Simulation summary

cubic LuTiRu2 (Fm-3m) | rSCAN | mean density of states in a window of roughly ±0.4 eV centred on E_F: 0.494 states/eV per atom
tetragonal CdAs2 (I4122), (001)-plane biaxial strain: -2.4% | PBE+D3 | average volume per atom: 24.7 Å³ per atom
TiSiC2 (P-4m2) | PET-MAD-S 1.6 (machine-learned potential) | C44: 86.13 GPa | ν_H: 0.313 | aggregate compressional wave velocity V_P: 9.141 km s⁻¹ | speed of sound (shear waves, polycrystal): 4.769 km s⁻¹ | Debye temperature Θ_D from the average sound velocity: 700.2 K
ZB GaAs, -1.2% [110] uniaxial strain | PET-OMat-S (machine-learned potential) | average volume per atom: 23.7 Å³ per atom; vs experiment: unstrained GaAs (F-43m): volume = 22.59 Å³/atom (diffraction)
half-Heusler ScNiSb | GGA-PBEsol | ν_H: 0.239 | aggregate compressional wave velocity V_P: 5.579 km s⁻¹ | speed of sound (shear waves, polycrystal): 3.268 km s⁻¹ | Debye temperature Θ_D from the average sound velocity: 409.1 K
marcasite-type FeP2 | GGA-PBEsol (remark: without LO-TO splitting) | top zone-centre optical mode: 493 cm⁻¹
rhombohedral Ti2CN (R3m) | BLYP | average volume per atom: 13.0 Å³ per atom
trigonal AgAuSn2 (P-3m1) | r2SCAN meta-GGA | ΔH_f: -0.05 eV atom⁻¹